Simulation summary

[PET-OMat-S (machine-learned potential)] Al2As3Ga4Sb3 in P-4m2: shear modulus (Hill average) = 33.21 GPa, Young's modulus (Hill average) = 82.38 GPa, elastic constant C11 = 103.2 GPa, elastic constant C12 = 18.61 GPa, elastic constant C13 = 37.13 GPa, elastic constant C33 = 83.31 GPa
[PET-OMAD-S (machine-learned potential)] Al2Ba3Zn in P4/mmm: shear modulus (Hill average) = 13.23 GPa, Young's modulus (Hill average) = 33.69 GPa, elastic constant C11 = 32.25 GPa, elastic constant C12 = 19.19 GPa, elastic constant C13 = 21.68 GPa, elastic constant C33 = 33.93 GPa
[PET-MAD-S 1.6 (machine-learned potential)] BIn3P3Sb in Amm2: shear modulus (Hill average) = 35.49 GPa, Young's modulus (Hill average) = 90.83 GPa, Poisson's ratio (Hill average) = 0.280, Vickers hardness (empirical estimate) = 5.359 GPa, longitudinal speed of sound in a polycrystal = 4.809 km/s, transverse speed of sound in a polycrystal = 2.660 km/s
[MACE-MPA-0 (machine-learned potential)] LaNiP2Rh in I-4m2: shear modulus (Hill average) = 49.47 GPa, Young's modulus (Hill average) = 130.1 GPa, elastic constant C11 = 212.2 GPa, elastic constant C12 = 77.75 GPa, elastic constant C13 = 95.63 GPa, elastic constant C33 = 123.0 GPa
[PET-MAD-S 1.6 (machine-learned potential)] S2Te5Zn7 in R3m: shear modulus (Hill average) = 26.47 GPa, Young's modulus (Hill average) = 68.01 GPa, elastic constant C11 = 91.41 GPa, elastic constant C12 = 34.18 GPa, elastic constant C13 = 29.45 GPa, elastic constant C33 = 104.7 GPa
[PET-MAD-S 1.6 (machine-learned potential)] Pb3Si4 in R-3m: shear modulus (Hill average) = 26.23 GPa, Young's modulus (Hill average) = 67.77 GPa, elastic constant C11 = 92.75 GPa, elastic constant C12 = 37.30 GPa, elastic constant C13 = 32.30 GPa, elastic constant C33 = 98.27 GPa
[PET-OMat-S (machine-learned potential)] Hf2NbSn in P4/mmm: shear modulus (Hill average) = 47.15 GPa, Young's modulus (Hill average) = 125.1 GPa, elastic constant C11 = 158.8 GPa, elastic constant C12 = 130.6 GPa, elastic constant C13 = 73.38 GPa, elastic constant C33 = 211.4 GPa
[DFT-PBEsol] ZrTi3Se8 in Cm: shear modulus (Hill average) = 30.20 GPa, Young's modulus (Hill average) = 79.27 GPa, highest zone-centre vibration of the computed cell = 279.7 cm⁻¹, Poisson's ratio (Hill average) = 0.313, longitudinal speed of sound in a polycrystal = 4.349 km/s, transverse speed of sound in a polycrystal = 2.271 km/s
[DFT-PBEsol] AsBiLi6 in P-6m2: shear modulus (Hill average) = 24.61 GPa, Young's modulus (Hill average) = 58.29 GPa, elastic constant C11 = 74.73 GPa, elastic constant C12 = 19.65 GPa, elastic constant C13 = 1.89 GPa
[PET-MAD-S 1.6 (machine-learned potential)] CsLuSeTe in R3m: shear modulus (Hill average) = 20.89 GPa, Young's modulus (Hill average) = 52.32 GPa, elastic constant C11 = 62.13 GPa, elastic constant C12 = 18.95 GPa, elastic constant C13 = 21.45 GPa, elastic constant C33 = 69.78 GPa
[BEEF-vdW] ZnHg3S4 in R3m: shear modulus (Hill average) = 15.31 GPa, Young's modulus (Hill average) = 41.57 GPa, elastic constant C11 = 69.93 GPa, elastic constant C12 = 35.80 GPa, elastic constant C13 = 34.75 GPa, elastic constant C33 = 88.47 GPa
[PET-OMat-S (machine-learned potential)] Ba2TaS2Se2 in I4/mmm: shear modulus (Hill average) = 29.37 GPa, Young's modulus (Hill average) = 75.37 GPa, elastic constant C11 = 127.1 GPa, elastic constant C12 = 40.59 GPa, elastic constant C13 = 26.71 GPa, elastic constant C33 = 89.49 GPa
[SevenNet-l3i5 (machine-learned potential)] C3Ge2Si4Sn3 in Cm: shear modulus (Hill average) = 33.47 GPa, Young's modulus (Hill average) = 88.80 GPa, highest zone-centre vibration of the computed cell = 759.7 cm⁻¹, energy of mixing from SnGe2C and SnSi2C in the R3m structure = 55.65 meV/atom, Poisson's ratio (Hill average) = 0.327, Vickers hardness (empirical estimate) = 5.054 GPa
[PET-OMAD-S (machine-learned potential)] AsBi3Se4Zr4 in Cm: shear modulus (Hill average) = 31.08 GPa, Young's modulus (Hill average) = 81.71 GPa, highest zone-centre vibration of the computed cell = 224.1 cm⁻¹, energy of mixing from ZrAsSe and ZrBiSe in the Immm structure = 5.945 meV/atom, Poisson's ratio (Hill average) = 0.314, longitudinal speed of sound in a polycrystal = 3.717 km/s
[PET-OMAD-S (machine-learned potential)] CsInS2 in R-3m: shear modulus (Hill average) = 20.85 GPa, Young's modulus (Hill average) = 54.38 GPa, elastic constant C11 = 71.20 GPa, elastic constant C12 = 35.71 GPa, elastic constant C13 = 28.24 GPa, elastic constant C33 = 90.94 GPa
[PET-OMat-S (machine-learned potential)] Co2NbSi2 in I4/mmm: shear modulus (Hill average) = 97.29 GPa, Young's modulus (Hill average) = 251.0 GPa, elastic constant C11 = 315.9 GPa, elastic constant C12 = 142.5 GPa, elastic constant C13 = 136.1 GPa, elastic constant C33 = 333.2 GPa
[rVV10] TlCdFI2 in P21/m: shear modulus (Hill average) = 6.10 GPa, Young's modulus (Hill average) = 16.40 GPa, Poisson's ratio (Hill average) = 0.344
[PET-OMat-S (machine-learned potential)] Mn2NbTa in P4/mmm: shear modulus (Hill average) = 97.75 GPa, Young's modulus (Hill average) = 255.4 GPa, elastic constant C11 = 410.7 GPa, elastic constant C12 = 124.4 GPa, elastic constant C13 = 124.4 GPa, elastic constant C33 = 408.8 GPa
[DFT (r2SCAN)] alpha-quartz SiO2 in P3221, at 1.5 GPa: shear modulus (Hill average) = 44.09 GPa, Young's modulus (Hill average) = 100.2 GPa, elastic constant C11 = 90.01 GPa, elastic constant C12 = 18.79 GPa, elastic constant C13 = 19.52 GPa; vs experiment: SiO2 (P3221) at ambient pressure: C11 = 86.8 GPa (296 K, ultrasonic pulse-echo); SiO2 (quartz, P3121) at ambient pressure: shear modulus = 45 GPa (isotropic polycrystalline average), Young's modulus = 76 GPa (single crystal, whisker, along whisker axis), C12 = 6.7 GPa (single crystal); SiO2 (α quartz, P3121) at ambient pressure: C13 = 12 GPa (single crystal)
[PET-MAD-S 1.6 (machine-learned potential)] As2Li3Lu in P-3m1: shear modulus (Hill average) = 46.49 GPa, Young's modulus (Hill average) = 110.2 GPa, elastic constant C11 = 128.5 GPa, elastic constant C12 = 32.70 GPa, elastic constant C13 = 21.43 GPa, elastic constant C33 = 118.5 GPa
[PET-MAD-S 1.6 (machine-learned potential)] Au2HPS4 in P1: shear modulus (Hill average) = 3.61 GPa, Young's modulus (Hill average) = 8.99 GPa, Poisson's ratio (Hill average) = 0.244, longitudinal speed of sound in a polycrystal = 1.504 km/s, transverse speed of sound in a polycrystal = 0.875 km/s, elastic Debye temperature = 99.69 K
[PET-OMAD-S (machine-learned potential)] AsAu2Ga2P2Sb in P2: shear modulus (Hill average) = 18.48 GPa, Young's modulus (Hill average) = 51.11 GPa, Poisson's ratio (Hill average) = 0.383, longitudinal speed of sound in a polycrystal = 3.636 km/s, transverse speed of sound in a polycrystal = 1.586 km/s, elastic Debye temperature = 189.2 K
[MACE-MPA-0 (machine-learned potential)] Au2AgAl in R-3m: shear modulus (Hill average) = 18.43 GPa, Young's modulus (Hill average) = 51.53 GPa, elastic constant C11 = 90.57 GPa, elastic constant C12 = 65.84 GPa, elastic constant C13 = 85.78 GPa, elastic constant C33 = 167.2 GPa
[MACE-MPA-0 (machine-learned potential)] Hg4Zn4Se5S3 in P1: shear modulus (Hill average) = 18.60 GPa, Young's modulus (Hill average) = 49.72 GPa, highest zone-centre vibration of the computed cell = 270.8 cm⁻¹, energy of mixing from HgZnS2 and HgZnSe2 in the Pna21 structure = 2.889 meV/atom, Poisson's ratio (Hill average) = 0.336, longitudinal speed of sound in a polycrystal = 3.461 km/s
[PET-OMat-S+D3(BJ) (machine-learned potential)] In2N4ScY in I4/mmm: shear modulus (Hill average) = 110.4 GPa, Young's modulus (Hill average) = 271.9 GPa, elastic constant C11 = 309.5 GPa, elastic constant C12 = 92.47 GPa, elastic constant C13 = 104.4 GPa, elastic constant C33 = 297.5 GPa
[PET-OMat-S (machine-learned potential)] Zn6S3Se2Te in P31m: shear modulus (Hill average) = 26.83 GPa, Young's modulus (Hill average) = 69.68 GPa, elastic constant C11 = 95.32 GPa, elastic constant C12 = 43.26 GPa, elastic constant C13 = 31.91 GPa, elastic constant C33 = 114.8 GPa
[PET-OMAD-S (machine-learned potential)] rhombohedral barium titanium oxide in R3m, at 15 gigapascals: shear modulus (Hill average) = 138.2 GPa, Young's modulus (Hill average) = 346.9 GPa, elastic constant C11 = 422.6 GPa, elastic constant C12 = 144.3 GPa, elastic constant C13 = 140.5 GPa, elastic constant C33 = 426.7 GPa; vs experiment: BaTiO3 (P4mm) at ambient pressure: shear modulus = 38 GPa (ceramic, 298 K, about 99% dense, ultrasonic), Young's modulus = 110 GPa
[rigid-ion Morse (force field)] Ba5O8SrZr in Immm: shear modulus (Hill average) = 32.55 GPa, Young's modulus (Hill average) = 82.47 GPa, highest zone-centre vibration of the computed cell = 652.7 cm⁻¹, energy of mixing from Sr6ZrO8 and Ba6ZrO8 in the Fm-3m structure = 7.414 meV/atom, Poisson's ratio (Hill average) = 0.267, longitudinal speed of sound in a polycrystal = 4.370 km/s
[PET-OMat-S (machine-learned potential)] Ca3MgCuAg in I4/mmm: shear modulus (Hill average) = 14.46 GPa, Young's modulus (Hill average) = 37.47 GPa, highest zone-centre vibration of the computed cell = 193.7 cm⁻¹, energy of mixing from Ca3MgAg2 and Ca3MgCu2 in the P4/mmm structure = 6.116 meV/atom, Poisson's ratio (Hill average) = 0.296, longitudinal speed of sound in a polycrystal = 3.890 km/s
[PET-OMat-S (machine-learned potential)] ILiMgSe in R3m: shear modulus (Hill average) = 9.75 GPa, Young's modulus (Hill average) = 26.18 GPa, elastic constant C11 = 47.39 GPa, elastic constant C12 = 23.37 GPa, elastic constant C13 = 16.49 GPa, elastic constant C33 = 43.19 GPa
[rVV10] Br2I2ORbTa in C2: shear modulus (Hill average) = 13.33 GPa, Young's modulus (Hill average) = 33.18 GPa, highest zone-centre vibration of the computed cell = 477.3 cm⁻¹, energy of mixing from RbTaOBr4 and RbTaOI4 in the C2 structure = 0.857 meV/atom, Poisson's ratio (Hill average) = 0.245, longitudinal speed of sound in a polycrystal = 2.720 km/s
[PET-OMAD-S (machine-learned potential)] Y2Si3 in Fdd2: shear modulus (Hill average) = 42.80 GPa, Young's modulus (Hill average) = 110.9 GPa, Poisson's ratio (Hill average) = 0.295, longitudinal speed of sound in a polycrystal = 5.665 km/s, transverse speed of sound in a polycrystal = 3.052 km/s, elastic Debye temperature = 380.5 K